hexagonal Ca₃SbBO₃ (No. 194) / r²SCAN / computed Kane energy parameter of the lowest vertical band-to-band transition: 1.86 eV
hexagonal Sc₅Sn₃ (No. 193) / r²SCAN / magnetic moment per atom: 0.00 μB per atom
Sr2AmTiO6 (P4/mmm) / r²SCAN / magnetic moment per atom: 0.00 μB per atom
tetragonal BaAg₂O₂ (No. 141) / TASK / computed band gap: 2.73 eV
trigonal Bi₂In₂Se₅ (No. 164) / r2SCAN+rVV10 / ω_p,mid/ω_p,max (principal values): 1 / solar absorptance of a flat surface: 53 % / visible light transmission (VLT) at 10 nm film thickness: 21 % / −ε′/ε″ (1550 nm): 0.00 / optical reflectivity at a wavelength of 1550 nm: 47 % / reflectivity difference ΔR between polarisations at λ = 1550 nm: 4 points
Cu3NbTe2Se2 (Cmm2) / HSE06 with spin-orbit coupling / linear-in-k spin-splitting parameter of the conduction band edge from HSE06: 0.17 eV Å / overall proportion of CBM spin polarization along one axis from HSE06: 97 % / difference between the minimum direct gap and the fundamental gap (HSE06+SOC): 0.61 eV / overall single-axis fraction of the VBM spin texture (HSE06): 55 % / valley splitting at the valence band maximum (HSE06): 0.000 meV / Rashba character of the spin texture around the conduction band minimum in HSE06: 32 %
monoclinic K₂CeMnO₄ (No. 10) / Boltzmann equation in r2SCAN+U / r2SCAN+U BTE mode-averaged phonon linewidth normalized by frequency at 300 K: 14.56 %
LiPd (P-6m2), (10-11) surface / PET-MAD, on structures that it relaxed and DFT didn't (remark: on the Li side of (10−11)) / energy barrier for dissociating gaseous H₂ on the surface from a machine learning force field (MLFF), with structures optimised by the same model: 0.00 eV
Cs2GeI2Cl4 (I4/mmm), wavelength: 193, thickness: 2000, diameter: 50, bias: 3, gap: HSE06, bands: semilocal, electron mobility: 30 / a device simulation on DFT inputs (remark: with an input set by hand) / electron mobility (μ_e) in the PD: 30.0 cm²/Vs
tetragonal Hf₄GaGe (No. 97) / r²SCAN / density: 12.27 g/cm3 / signed distance to the hull of all other phases (positive above): -15 meV/atom / cohesive energy of the solid: 6.02 eV per atom / DOS(E_F): 0.57 per eV per atom
LiLa2TaO6 (P21/c) / HSE06 / phonon thermal conductivity in the direction of highest conductivity at 300 K from HSE06 Boltzmann transport calculations: 1.98 W/(m K)
olivine-type Ca₂GeO₄ / r²SCAN / G-modulus: 49 GPa / Young modulus: 124 GPa
tetragonal Sc₂MoO₆ (No. 136) / HSE06 / phonon thermal conductivity in the direction of highest conductivity at 300 K from HSE06 Boltzmann transport calculations: 5.09 W/(m K)
orthorhombic Cu₂ZnSiTe₂S₂ (No. 42), temperature: 300 / Boltzmann equation in the hybrid HSE06 / direction-averaged lattice thermal conductivity κ_lat at 300 K from the HSE06 phonon BTE: 4.27 W/(m K) / lowest directional lattice thermal conductivity at 300 K from the Boltzmann transport equation with HSE06: 3.74 W/(m K) / κ_ph anisotropy ratio (max/min, 300 K, HSE06-BTE): 1.36 / mean ratio of phonon linewidth to phonon frequency at 300 K from the Boltzmann equation with HSE06 force constants: 3.09 % / κ_C/(κ_P + κ_C) at 300 K (phonon BTE, HSE06): 2.09 %
Cs2SiSe4 (C2/m), (11-2) surface / r2SCAN+rVV10 / specific surface energy: 0.25 J/m²
monoclinic Sr₃Ga₂Ge₄O₁₄ (No. 5), temperature: 300, mass of: Sr, mass: 40.1 / Boltzmann equation in PET-MAD, on a structure that the potential relaxed and DFT didn't, with Sr's mass set to 40.1 / average κ_L at 300 K (MLIP, BTE, one element's mass modified): 2.04 W/(m K) / κ_L along the highest-κ_L direction with one element's mass modified (BTE, MLIP, 300 K): 2.58 W/(m K) / Boltzmann-transport lattice thermal conductivity κ_l along the poorest-conducting direction at 300 K from a machine-learned force field after mass substitution on one element: 1.40 W/(m K) / MLIP-BTE phonon thermal conductivity anisotropy factor (highest/lowest direction) at 300 K with one element's atomic mass modified: 1.84 / average κ_L at 300 K without isotope scattering (MLIP, BTE, one element's mass altered): 2.05 W/(m K) / phonon ⟨Γ/ω⟩ at 300 K (MLIP, BTE, modified mass for one element): 2.76 %
monoclinic RbTlSiS₃ (No. 12) / r2SCAN+rVV10 / vertical energy gap from the conduction band edge to the next band up: 1.57 eV / smallest energy separation to the next band among states near the valence band maximum: 0.19 eV / smallest principal effective mass of holes: 0.54 m0 / largest principal effective mass of holes: 2.83 m0 / splitting between the spin-up and spin-down valence band maxima: 0.00 eV / splitting between the top two valence bands at the VBM: 0.36 eV
trigonal LiGeSbSe₃ (No. 156), gap: HSE06, wavelength: 1550, thickness: 500 / r2SCAN+rVV10 with independent particles and HSE06's gap, at long wavelengths / long-wavelength refractive index (IPA): 4.21 / independent-particle birefringence Δn in the long-wavelength limit: 0.255
monoclinic Te₂O₅ (No. 4), temperature: 300 / HSE06 / phonon thermal conductivity in the direction of highest conductivity at 300 K from HSE06 Boltzmann transport calculations: 8.66 W/(m K) / average isotopically pure lattice thermal conductivity at 300 K (BTE, HSE06): 6.15 W/(m K) / 4ph share of the total scattering rate of heat-carrying phonons at 300 K (HSE06 phonon BTE): 10.6 % / phonon mean free path at 50% cumulative lattice thermal conductivity at 300 K (BTE, HSE06): 38.2 nm / lattice thermal conductivity κ_a at 300 K (Boltzmann transport, HSE06 hybrid functional): 6.85 W/(m K) / κ_lat along the b axis at 300 K from the phonon Boltzmann equation in HSE06: 8.66 W/(m K)
Cu2FeO4 (Imma) / r2SCAN+U / bulk modulus K: 165 GPa
β-Sr₂SiO₄ (No. 14) / r²SCAN / heat of formation: -3.30 eV per atom; vs observed: formation enthalpy -2329 kJ/mol (monoclinic)
monoclinic InSbSe₄ (No. 10) / r2SCAN+rVV10 / heat of formation: -0.34 eV per atom
kesterite Cu₂ZnSnSe₄ / HSE06 / computed direct band gap: 0.88 eV / computed fundamental gap including spin–orbit effects: 0.81 eV / density: 5.54 g/cm3 / signed distance to the hull of all other phases (positive above): -13 meV/atom; vs observed: band gap 1.0 eV (tetragonal), band gap 0.95 eV (tetragonal (kesterite or stannite), 300 K, spectroscopic ellipsometry), density 5.689 g/cm³ (tetragonal)
trigonal Ca₂VO₃ (No. 164) / r2SCAN+U (remark: without scattering by spins) / a-axis lattice thermal conductivity κ_lat at 300 K (r2SCAN+U, phonon BTE): 26.75 W/(m K) / b-axis lattice thermal conductivity κ_l at T = 300 K from Boltzmann transport theory at the r²SCAN+U level: 26.75 W/(m K) / r²SCAN+U Boltzmann transport lattice thermal conductivity κ_lat along [001] at 300 K: 24.15 W/(m K) / phonon thermal conductivity κ_ph in the direction where it is highest, from the Boltzmann equation with r2SCAN+U at 300 K: 26.75 W/(m K) / directionally averaged isotopically pure lattice thermal conductivity κ_lat at 300 K from the Boltzmann transport equation with r²SCAN+U: 26.75 W/(m K)
monoclinic ordered GeSe₀.₅S₀.₅ (No. 11) / phonons at Γ and the response to a field (r2SCAN+rVV10) / AMSET input static dielectric constant ε_0: 18.9 / effective polar optical phonon energy ħω_po: 30 meV
orthorhombic BeGaON (No. 29) / HSE06 / heat of formation: -1.54 eV per atom
tetragonal CuHg₂AlS₄ (No. 82) / r2SCAN+rVV10 / density: 5.98 g/cm3 / signed distance to the hull of all other phases (positive above): 18 meV/atom / cohesive energy of the solid: 3.30 eV per atom
4H-ZnS / r²SCAN / κ_L along a at 300 K (BTE, r2SCAN): 31.35 W/(m K) / b-axis lattice thermal conductivity at 300 K from the Boltzmann transport equation with r2SCAN: 31.35 W/(m K) / lattice thermal conductivity along the c axis at 300 K (BTE, r2SCAN): 30.18 W/(m K) / thermal-conductivity-weighted median phonon mean free path at 300 K from r2SCAN BTE calculations: 330.0 nm / direction-averaged phonon thermal conductivity of the isotopically pure crystal at 300 K from the Boltzmann transport equation with r2SCAN: 33.60 W/(m K) / 4ph scattering rate Γ_4ph normalised by the total rate for heat-carrying modes at 300 K (BTE with r2SCAN force constants): 17.7 %; vs observed: ZnS (phase not stated): thermal conductivity 27 W/(m K) (grade ZnS(m)); ZnS (wurtzite, P63mc): thermal conductivity 27 W/(m K) (in the basal plane)
tetragonal HfZr₄N₄ (No. 87) / r²SCAN / density: 8.29 g/cm3 / signed distance to the hull of all other phases (positive above): 27 meV/atom / cohesive energy of the solid: 7.11 eV per atom / DOS(E_F): 0.45 per eV per atom
monoclinic Ag₂HgSnTe₃S (No. 8) / an optimally tuned hybrid (PBE-based) / tuned short-range Hartree–Fock exchange fraction: 28.7 % / position variance ⟨r²⟩ − ⟨r⟩² of the tuning Wannier function: 3.57 Å²
LiY6Ni2 (Immm) / PBEsol / bulk modulus K: 50 GPa
monoclinic Ca₂W₃O₈ (No. 8), (100) surface plane / r2SCAN+U (remark: perhaps lowered by a distortion) / specific surface energy: 1.01 J/m²